Simulation summary

With GGA-PBE, we obtain for monoclinic InGa₂N₃ (No. 8) (-3% biaxial strain parallel to (001)) a calculated lowest direct band-gap energy E_dir of 0.818 eV.

Calculations on tetragonal InAlN₂ (No. 115) with HSE06@PBE yield a calculated lowest direct band-gap energy E_dir of 2.068 eV. Measurements on Al0.5In0.5N (alloy, wurtzite, P63mc) find an optical gap of 2.56 eV (film, sputtered on sapphire, degenerate n-type 10^20-10^21 cm-3, Burstein-Moss shifted).

With HSE06@PBE, we obtain for CdZn2S3 (Imm2) (+1% biaxial strain in the (100) plane, other dimensions held) a calculated lowest direct band-gap energy E_dir of 2.451 eV.

With GGA-PBE, we obtain for cubic SiGeC₄N₈ (No. 215) a calculated lowest direct band-gap energy E_dir of 4.411 eV.

Calculations on Si3CO8 (C2) with HSE yield a calculated lowest direct band-gap energy E_dir of 7.700 eV.

Calculations on wurtzite InAs (P63mc) with HSE yield a calculated lowest direct band-gap energy E_dir of 0.206 eV. As measured, InAs (wurtzite, P63mc) has a band gap of 0.44 eV (nanostructure, 300 K, polarized photocurrent spectroscopy).

With HSE06@PBE, we obtain for orthorhombic SnGeSi₂O₈ (No. 35) (+1.6% biaxial strain parallel to (100)) a calculated lowest direct band-gap energy E_dir of 3.990 eV.

With HSE, we obtain for rhombohedral SrSc₂TiO₆ (No. 155) (constrained to the BaSc₂TiO₆ lattice) a calculated lowest direct band-gap energy E_dir of 3.661 eV.

With HSE06@PBE, we obtain for tetragonal Li₂CdSiS₄ (No. 82) (-1% [001] uniaxial strain) a calculated lowest direct band-gap energy E_dir of 4.298 eV. Measurements on unstrained Li2CdSiS4 (Pmn21) find a band gap of 3.76 eV.

Calculations on M-YTaO₄ (No. 15) with HSE06@PBE yield a calculated lowest direct band-gap energy E_dir of 6.155 eV. Experimentally, it has an optical gap of 5.0 eV (single crystal, absorption edge from Tauc plots of polarized transmittance).

With HSE, we obtain for a 2D sheet of CdI₂ a calculated lowest direct band-gap energy E_dir of 3.632 eV.

With PBE0, we obtain for AlB2N2P (Amm2) a calculated lowest direct band-gap energy E_dir of 2.223 eV.